{"formula": "GaAl5P5As", "sg": "Cm", "case": "+2% biaxial strain in the (001) plane", "xc": "DFT-r2SCAN", "lattice constant a [Å]": 17.30, "lattice constant b [Å]": 3.975, "lattice constant c [Å]": 7.722, "density [g/cm³]": 2.795, "mean distance to the nearest neighbour [Å]": 2.387, "shortest distance from As to its first shell of neighbours [Å]": 2.442}
{"formula": "Cd2 Mg1 S2 Te1", "sg": "No. 156", "xc": "DFT-HSE06", "lattice constant a [Å]": 4.265, "lattice constant c [Å]": 10.55, "density [g/cm³]": 4.404, "mean distance to the nearest neighbour [Å]": 2.581, "shortest distance from Te to its first shell of neighbours [Å]": 2.754, "longest distance from Te to its first shell of neighbours [Å]": 2.797}
{"formula": "Sn2SSe3", "sg": "Pmn21", "xc": "r²SCAN+D3(BJ)", "lattice constant a [Å]": 3.784, "lattice constant b [Å]": 6.547, "lattice constant c [Å]": 12.38, "density [g/cm³]": 5.486, "mean distance to the nearest neighbour [Å]": 2.649, "mean distance from Sn to its 6 nearest neighbours [Å]": 2.676}
{"formula": "Cl2 Ga1 I1", "sg": "No. 12", "case": "external pressure of 4.5 GPa", "xc": "HSE06+D3", "lattice constant a [Å]": 11.10, "lattice constant b [Å]": 6.690, "lattice constant c [Å]": 6.938, "density [g/cm³]": 4.132, "mean distance to the nearest neighbour [Å]": 2.239, "shortest distance from I to its first shell of neighbours [Å]": 2.443}
{"formula": "Pt1 S3 Se1 Sn1", "sg": "No. 12", "xc": "DFT-r2SCAN", "lattice constant a [Å]": 12.51, "lattice constant b [Å]": 7.275, "lattice constant c [Å]": 7.358, "density [g/cm³]": 5.884, "mean distance to the nearest neighbour [Å]": 2.448, "β of the conventional cell [°]": 124.5}
{"formula": "Al2 Fe1 Ir2 Pd1 Ti2", "sg": "No. 115", "case": "(001)-plane biaxial strain: -2%", "xc": "DFT-r2SCAN", "lattice constant a [Å]": 4.131, "lattice constant c [Å]": 6.485, "density [g/cm³]": 10.45, "mean distance to the nearest neighbour [Å]": 2.597, "shortest distance from Ti to its first shell of neighbours [Å]": 2.568, "longest distance from Ti to its first shell of neighbours [Å]": 3.373}
{"formula": "C6 Mo1 Si4 Ti1", "sg": "No. 25", "xc": "DFT-r2SCAN", "lattice constant a [Å]": 3.133, "lattice constant b [Å]": 3.137, "lattice constant c [Å]": 13.69, "density [g/cm³]": 4.052, "mean distance to the nearest neighbour [Å]": 1.915}
{"formula": "Mg4ZnSe5", "sg": "I-4m2", "xc": "DFT-r2SCAN", "lattice constant a [Å]": 4.159, "lattice constant c [Å]": 29.55, "density [g/cm³]": 3.623, "mean distance to the nearest neighbour [Å]": 2.543}
{"formula": "Au2 Sn1 Sr2", "sg": "No. 12", "xc": "DFT-r2SCAN", "lattice constant a [Å]": 7.952, "lattice constant b [Å]": 9.115, "lattice constant c [Å]": 4.688, "density [g/cm³]": 8.333, "mean distance to the nearest neighbour [Å]": 3.011, "mean distance from Sr to its 15 nearest neighbours [Å]": 3.616}
{"formula": "CeScSi", "sg": "I4/mmm", "case": "-2% biaxial strain in the (001) plane", "xc": "DFT-PBEsol", "lattice constant a [Å]": 4.091, "lattice constant c [Å]": 15.76, "density [g/cm³]": 5.366, "mean distance to the nearest neighbour [Å]": 2.889, "shortest distance from Si to its first shell of neighbours [Å]": 2.815, "longest distance from Si to its first shell of neighbours [Å]": 3.088, "experimental value": "unstrained CeScSi (I4/mmm): a = 4.3, c = 15.8 Å (single crystal, single-crystal X-ray photographs)"}
{"formula": "WOBr3", "sg": "C2/m", "case": "+1% uniaxial strain along [100]", "xc": "r²SCAN+rVV10", "lattice constant a [Å]": 13.21, "lattice constant b [Å]": 3.758, "lattice constant c [Å]": 11.33, "density [g/cm³]": 5.853, "mean distance to the nearest neighbour [Å]": 2.245, "shortest distance from Br to its first shell of neighbours [Å]": 2.418, "experimental value": "unstrained WOBr3 (phase not stated): density 5.87 g/cm³"}
{"formula": "Li2O", "sg": "Pnma", "case": "+1.2% biaxial strain in the (001) plane", "xc": "DFT-r2SCAN", "lattice constant a [Å]": 5.115, "lattice constant b [Å]": 3.127, "lattice constant c [Å]": 5.779, "density [g/cm³]": 2.147, "mean distance to the nearest neighbour [Å]": 1.940, "shortest distance from Li to its first shell of neighbours [Å]": 1.937, "experimental value": "unstrained Li2O (Fm-3m): density 2 g/cm³ (293 K)"}
{"formula": "Zn₂SiO₄-II", "xc": "DFT-r2SCAN", "lattice constant a [Å]": 7.012, "lattice constant c [Å]": 6.442, "density [g/cm³]": 4.673, "mean distance to the nearest neighbour [Å]": 1.730, "shortest distance from Si to its first shell of neighbours [Å]": 1.637, "longest distance from Si to its first shell of neighbours [Å]": 1.637, "experimental value": "a = 7.007, c = 6.464 Å (diffraction structure refinement); Zn2SiO4 (willemite, R-3): density 3.9 g/cm³"}
{"formula": "ordered GaAs₀.₂Sb₀.₈", "sg": "No. 8", "xc": "DFT-r2SCAN", "lattice constant a [Å]": 14.16, "lattice constant b [Å]": 4.275, "lattice constant c [Å]": 10.46, "density [g/cm³]": 5.490, "mean distance to the nearest neighbour [Å]": 2.578, "β of the conventional cell [°]": 119.5}
{"formula": "Pd1 Pt1 Ti2", "sg": "No. 65", "xc": "DFT-r2SCAN", "lattice constant a [Å]": 5.640, "lattice constant b [Å]": 7.699, "lattice constant c [Å]": 2.814, "density [g/cm³]": 10.79, "mean distance to the nearest neighbour [Å]": 2.770}
{"formula": "O3 Ra1 Zr1", "sg": "No. 221", "xc": "DFT-r2SCAN", "lattice constant a [Å]": 4.245, "density [g/cm³]": 7.928, "mean distance to the nearest neighbour [Å]": 2.298, "mean distance from Zr to its 6 nearest neighbours [Å]": 2.123}
{"formula": "C1 Ge6 Sn1", "sg": "No. 156", "xc": "DFT-r2SCAN", "lattice constant a [Å]": 3.904, "lattice constant c [Å]": 13.03, "density [g/cm³]": 5.470, "mean distance to the nearest neighbour [Å]": 2.325, "shortest distance from C to its first shell of neighbours [Å]": 2.025, "longest distance from C to its first shell of neighbours [Å]": 2.025}
{"formula": "Mo3 S2 Se6 Ti1", "sg": "No. 156", "xc": "r²SCAN+D3(BJ)", "lattice constant a [Å]": 3.305, "lattice constant c [Å]": 25.52, "density [g/cm³]": 6.010, "mean distance to the nearest neighbour [Å]": 2.491, "shortest distance from Ti to its first shell of neighbours [Å]": 2.515, "longest distance from Ti to its first shell of neighbours [Å]": 2.521}
{"formula": "scheelite-type ZrGeO₄", "xc": "DFT-HSE06", "lattice constant a [Å]": 4.862, "lattice constant c [Å]": 10.55, "density [g/cm³]": 6.067, "mean distance to the nearest neighbour [Å]": 1.830, "shortest distance from O to its first shell of neighbours [Å]": 1.768, "longest distance from O to its first shell of neighbours [Å]": 1.768, "experimental value": "a = 4.87, c = 10.57 Å (scheelite type)"}
{"formula": "alpha-CdSO4", "sg": "Pmn21", "case": "at 4 GPa", "xc": "DFT-r2SCAN", "lattice constant a [Å]": 6.564, "lattice constant b [Å]": 4.598, "lattice constant c [Å]": 4.635, "density [g/cm³]": 4.949, "mean distance to the nearest neighbour [Å]": 1.597, "shortest distance from S to its first shell of neighbours [Å]": 1.469, "experimental value": "CdSO4 (Pmn21): a = 6.558, b = 4.698, c = 4.719 Å (diffraction, on the paper's own axes); CdSO4 (Pmn21) at ambient pressure: density 4.69 g/cm³ (293 K)"}
{"formula": "Ga3 Ge2 Rh1 Zr3", "sg": "No. 189", "xc": "DFT-r2SCAN", "lattice constant a [Å]": 6.718, "lattice constant c [Å]": 3.967, "density [g/cm³]": 7.828, "mean distance to the nearest neighbour [Å]": 2.652}
{"formula": "In1 Ir1 Ru1 Ti1", "sg": "No. 216", "xc": "DFT-r2SCAN", "lattice constant a [Å]": 6.287, "density [g/cm³]": 12.19, "mean distance to the nearest neighbour [Å]": 2.723}
{"formula": "SrMg2As2", "sg": "C2/m", "xc": "DFT-r2SCAN", "lattice constant a [Å]": 7.638, "lattice constant b [Å]": 4.411, "lattice constant c [Å]": 7.420, "density [g/cm³]": 3.800, "mean distance to the nearest neighbour [Å]": 2.779, "mean distance from Sr to its 6 nearest neighbours [Å]": 3.209}
{"formula": "Cd1 S5 Se1 Zn5", "sg": "No. 156", "xc": "DFT-r2SCAN", "lattice constant a [Å]": 3.890, "lattice constant c [Å]": 19.23, "density [g/cm³]": 4.472, "mean distance to the nearest neighbour [Å]": 2.356}